DFT results

## Ba3SnTi2O9 (P4/mmm)
PBEsol results
electron effective mass: 0.62 electron masses

## Y2In3GaN6 (Cm)
mBJ results
electron effective mass: 0.32 electron masses

## WMo3Te8 (Imm2), -0.5% (010) biaxial strain
LDA results
remark: doubtful
electron effective mass: 0.46 electron masses

## Mo2SSe3 (Pmn2_1), under biaxial strain of -2.4% in the (001) plane, other dimensions fixed
optB88-vdW results
remark: doubtful
electron effective mass: 0.50 electron masses

## NaHZnSiO4 (P2_12_12_1), +1.5% (100) biaxial strain
PBE+D3(BJ) results
electron effective mass: 0.44 electron masses

## cubic perovskite SrZrO3
PBE results
electron effective mass: 0.51 electron masses

## In2GaAl2P5 (R3m)
PBEsol results
electron effective mass: 0.13 electron masses

## Bi2O2Se (R3m)
r²SCAN+rVV10 results
electron effective mass: 0.36 electron masses
experiment: Bi2O2Se (body-centred tetragonal, I4/mmm): electron mass = 0.14 m_e (single crystal, in the basal plane, 10 K, ARPES)

## hexagonal Y2O2S (P-3m1), +2% biaxial strain in the (11-20) plane
PBEsol results
electron effective mass: 0.65 electron masses

## NaK3H4 (Pmmm)
PBE results
electron effective mass: 0.51 electron masses

## CdMgSe2 (P3m1)
PBEsol results
electron effective mass: 0.12 electron masses

## Pb3Hf2SnO9 (P4mm)
PBEsol results
electron effective mass: 0.33 electron masses

## Ba2SrTi3O9 (Cmmm)
PBEsol results
electron effective mass: 0.56 electron masses

## TaNb5N6 (Cm)
r2SCAN results
electron effective mass: 0.50 electron masses

## Pb4SeSTe2 (P4/mmm)
r2SCAN results
electron effective mass: 0.18 electron masses

## CeOSe (F-43m)
PBE results
remark: doubtful
electron effective mass: 3.33 electron masses

## Ga2BAs3 (Imm2)
PBE results
electron effective mass: 0.25 electron masses

## HfZrS2Se2 (P3m1), +1.2% biaxial strain in the (0001) plane
LDA results
electron effective mass: 0.51 electron masses

## AlNbO4 (P-4m2)
revPBE results
remark: doubtful
electron effective mass: 0.72 electron masses

## Na6S5O (P31m), +3.6% (0001) biaxial strain
PBEsol results
electron effective mass: 0.34 electron masses

## K5AgTe3 (P-62m)
LDA results
electron effective mass: 0.23 electron masses

## W3MoS6Te2 (Pm), +1.5% (001) biaxial strain
PBE+D3(BJ) results
electron effective mass: 0.65 electron masses

## 2H-SiGe, +3% (0001) biaxial strain
r2SCAN results
remark: doubtful: the gap is so narrow that the bands may be inverted
electron effective mass: 0.13 electron masses

## NaLiTaNbO6 (C2)
LDA results
remark: doubtful
electron effective mass: 2.94 electron masses